Simulation summary

- L12 VPt3: DFT-PBEsol ΘD (elastic) 357.5 K
- orthorhombic intermetallic FePtPdNi in Pmmm, 16 GPa: WC DOS within ~0.2 eV of EF 0.786 states/eV per atom, mean carrier speed at the Fermi energy 3.217 10⁵ m/s, spin polarization P close to the Fermi level -55.51 %, maximum atom-resolved spin moment 3.080 μB
- fcc Pd: DFT-PBE elastic constant C44 64.26 GPa, Poisson's ratio (Hill) 0.382, longitudinal wave velocity of the polycrystalline aggregate 4.442 km s⁻¹, polycrystalline transverse sound velocity 1.944 km s⁻¹, ΘD (elastic) 263.4 K; vs lab value: C44 = 71.7 GPa (at room temperature, on a single crystal), Poisson's ratio = 0.39 (296 K, annealed), longitudinal speed of sound = 4.599 km/s (298 K, quasi-isotropic), transverse speed of sound = 1932 m/s (polycrystal, 293 K), Debye temperature = 274 K (fcc)
- trigonal ordered WS0.5Se1.5 in P3m1: GFN1-xTB (tight binding) V/N 18.3 Å^3/atom
- monoclinic intermetallic Fe5Co2Ni3 in P2/m, +2% [010] uniaxial strain: SCAN total magnetic moment per atom 1.93 μB per atom
- hexagonal tungsten sulfide (WS2) in P6_3/mmc, (0001) biaxial strain, ε = +2.4%: DFT (LDA) calculated bandgap energy 0.73 eV; vs lab value: unstrained WS2 (P63/mmc): band gap = 1.35 eV (indirect, bulk)
- ZrSSe, sheet, on the lattice of SnSSe: DFT-PBEsol ⟨dNN⟩ 2.588 Å, geometric thickness (center to center of the outermost atoms) 3.182 Å, average distance from the Zr site to its 6 nearest neighbors 2.621 Å
- tetragonal PbTiO3 in P4mm: GW (G0W0 from PBE) calculated bandgap energy 3.40 eV
- tetragonal potassium cadmium manganese fluoride (K2CdMnF6) in P4/mmm: PBE+U total magnetic moment per atom 0.00 μB per atom
- phenacite-type Ge3N4: DFT-PBEsol calculated bandgap energy 1.81 eV
- Fe2CoPd in Cmcm: DFT (LDA) (remark: doubtful: it includes the strain energy of another functional's geometry) E_form 0.10 eV atom⁻¹
- L11 CoPt in R-3m, ferromagnetic (10-11) sheets with alternating magnetization: DFT-PBEsol calculated bandgap energy 0.00 eV; vs lab value: CoPt (phase not stated): band gap = 0 eV (metallic, no gap)